Within r²SCAN, AgZn2BO4 [I-42m] is found to have a D_calc of 6.27 g cm⁻³, an energy relative to competing phases of 45 meV atom⁻¹ and a cohesive energy of the solid of 4.56 eV per atom.

The (100) surface of ZnBe3Se4 [P-4m2] was studied in r2SCAN+rVV10, where its surface energy equals 0.65 J/m2.

A (10-12)-oriented surface of Cr3CoBe3B2 [P-62m] was studied in PBEsol, where its surface energy equals 3.43 J/m2.

SrPd2Ge [R-3m] was studied in isotropic Eliashberg theory in r2SCAN, where its superconducting transition temperature from isotropic Eliashberg theory equals 1.0 K.

A (001)-oriented surface of CsKAs [P4/mbm] was studied in r2SCAN+rVV10, where its work function φ equals 1.67 eV.

ordered W0.5Mo0.5S2 [P-6m2] was studied in r2SCAN+rVV10, where its D_calc equals 6.24 g cm⁻³, its energy relative to competing phases equals 0 meV atom⁻¹ and its cohesive energy of the solid equals 5.40 eV per atom.

Within r2SCAN+rVV10, YB [Cmcm] is found to have a shear elastic modulus of 52 GPa and an E-modulus of 125 GPa.

Ca2Bi2Te2S3 [P-3m1] was studied in r2SCAN+rVV10, where its E_f equals -1.26 eV per atom.

A (411)-oriented surface of (SF3)(BF4) [I-42m] was studied in r2SCAN+rVV10, where its surface energy equals 0.07 J/m2.

Within r²SCAN, YAgGa6 [P4/mmm] is found to have a shear elastic modulus of 19 GPa and an E-modulus of 54 GPa.

Within r²SCAN, Ga3Ge2As3H4Cl4 [P3m1] is found to have a calculated Kane energy at the minimum direct band gap of 6.62 eV.

Sc8O5N [P4/mmm] was studied in PBEsol, where its net magnetization equals 0.00 μB/atom.

Within r²SCAN, SrRuO3 [Pnma] is found to have an average volume per atom of 12.1 Å^3/atom. Measurements on SrRuO3 (Pnma) find a volume of 12.08 Å³/atom (diffraction).

TiVO4 [P-421m] was studied in HSE06, on the structure from r2SCAN+U, where its high-frequency dielectric constant ε_∞ equals 6.83.

Within r2SCAN+rVV10, As2S3 [Ia-3] is found to have a calculated lowest direct bandgap of 2.06 eV. As measured, As2S3 (phase not stated) has a smallest direct gap of 2.9 eV (single crystal, optical absorption and reflectivity).

ordered CaIn0.5Ga0.5 [Fm-3m] was studied in PBEsol, where its E_f equals -0.47 eV per atom.

Within r²SCAN, a (0001)-oriented surface of Li4CoGa2 [R-3m] is found to have a surface energy of 0.58 J/m2.

Within r²SCAN, a (100)-oriented surface of HfSnGeO6 [P4_2nm] is found to have a surface energy of 1.33 J/m2.

In5Nb2S4 [P-3m1] was studied in r²SCAN, where its D_calc equals 5.89 g cm⁻³, its energy relative to competing phases equals 60 meV atom⁻¹, its cohesive energy of the solid equals 4.04 eV per atom and its Fermi-level density of states equals 0.47 per eV per atom.

NdOF [P-62m] was studied in r2SCAN+rVV10, where its E_f equals -4.02 eV per atom. As measured, NdOF (R-3m) has a formation enthalpy of -4.152 eV/atom (powder, 298 K, oxide melt drop solution calorimetry).

LiI [I4/mmm] was studied in r2SCAN+D4, where its static k value equals 16.0. In experiments on LiI (Fm-3m), the static permittivity is 16.85.

Within linear response in r2SCAN, Zr4RhN2 [I4/mmm] (spin-orbit: if heavy) is found to have a λ_ep (r2SCAN, with any SOC correction) of 1.08.

Cu3TaSe4 [P-43m] (temperature: 300) was studied in Boltzmann equation in PET-MAD, on a structure that the potential relaxed and DFT didn't, where its MLIP-BTE ⟨κ_lat⟩ at room temperature equals 5.97 W m⁻¹ K⁻¹, its BTE-calculated κ_latt in the direction of easiest heat flow at room temperature (ML interatomic potential) equals 5.97 W m⁻¹ K⁻¹, its Boltzmann-transport lattice thermal conductivity κ_l along the poorest-conducting direction at room temperature from a machine-learned force field equals 5.97 W m⁻¹ K⁻¹, its ratio of maximum to minimum directional lattice thermal conductivity at room temperature from the Boltzmann transport equation with a machine learning interatomic potential equals 1.00, its directionally averaged lattice thermal conductivity κ_L of the isotopically pure crystal at room temperature from the phonon BTE with an ML potential equals 6.02 W m⁻¹ K⁻¹ and its average phonon linewidth as a percentage of frequency at room temperature from a BTE calculation with a machine learning potential (MLP) equals 2.57 %.

Within Meep, on r2SCAN with the gap of HSE06, Cs4PrDy2BiS8 [C2/m] is found to have a wire-grid polarizer extinction ratio at 193 nm of 45.7 dB and a WGP transmittance at 193 nm of 28 %.